DFT results

Crystal & Space group & Case & experiment & Theory & Volume [Å^3/atom] \\
\hline
hafnium germanate & No. 65 & biaxial ε$_{∥}$ = -3%, (001) plane & unstrained HfGeO4 (I41/a): volume = 10.34 Å³/atom (diffraction) & LDA & 10 \\
rocksalt titanium nitride & No. 225 & +1.5% axial strain in the [111] direction & unstrained TiN (Fm-3m): volume = 9.49 Å³/atom (diffraction) & PBEsol & 9 \\
Bi1 O2 Y2 & No. 139 & biaxial ε$_{∥}$ = +1.5%, (001) plane & - & r2SCAN & 21 \\
Ge2 Hf1 O8 Zr1 & No. 3 & - & - & PBE & 13 \\